Computed values

Q: What does r²SCAN give for Ca2CuO2Br (#166)?
A: The lowest Γ-point phonon frequency excluding acoustic modes (imaginary reported as negative) is 84.32 1/cm, the isotropic average of the lattice thermal conductivity tensor at 300 K is 5.929 W/(m·K), the κph(300 K) perpendicular to the c axis is 6.426 W/(m·K), the κL along the c axis at 300 K is 4.935 W/(m·K) and the average lattice thermal conductivity of the isotopically pure crystal at 300 K is 6.033 W/(m·K).

As measured, CdSe (P63mc) at ambient pressure has a volume of 28.05 Å³/atom (diffraction).
Task: estimate the WC result for cadmoselite (CdSe) (at 1 GPa).
Answer: atomic volume 28 Å³ per atom